DFT results

MgZnO2 in P-6m2, at 4 GPa / GLLB-SC / calculated minimum vertical band gap 3.901 eV; vs experiment: MgZnO2 (alloy, P63mc): band gap = 4.5 eV (film)
Cd5SSeTe3 in R3m, No. 160 / r²SCAN+D3(BJ)-ATM / CBM effective mass 0.10 m_0
Cd2Zn2SSe3 in R3m / PBEsol / E<sub>f</sub> -0.6 eV per atom
orthorhombic MgScZn<sub>4</sub> in Pmmm / PBEsol+SOC / density of states within about 0.2 eV of the Fermi energy 0.448 states/eV per atom